DFT results

crystal; space group; system; theory; result; observed
intermetallic AgSn; #63; -; PBEsol; cell volume per atom 21.4 Å³ per atom; -
NaPCO; R-3; -; PBEsol; bulk modulus 36 GPa; -
stannite SnCdCu2S4; -; +1.2% strain applied along the [001] axis; r2SCAN; lowest q = 0 optical phonon frequency ν_opt (minus sign if imaginary) 61.48 cm^-1; -
AuK5I2Br2; #8; -; BLYP; calculated energy gap 3.56 eV; -
intermetallic Ti2VPt; #123; -; PBEsol; Debye characteristic temperature from elastic data 361.8 K; -
In2SSe2; #12; -; PET-MAD-S 1.6 (machine-learned potential); "Voigt–Reuss–Hill shear modulus 24.16 GPa; VRH-averaged elastic modulus E 59.98 GPa; Poisson's ratio (Voigt–Reuss–Hill average) 0.241; polycrystalline longitudinal sound velocity 3.595 km s⁻¹; isotropic aggregate V_S 2.100 km s⁻¹; Debye characteristic temperature from elastic data 235.8 K"; -
AgNCO; Cmcm; -; HSE06+D3(BJ); calculated energy gap 3.48 eV; optical gap = 4.0 eV (optical)
intermetallic Zr3PtNi2Zn3; #189; -; r2SCAN; lowest q = 0 optical phonon frequency ν_opt (minus sign if imaginary) 101.0 cm^-1; -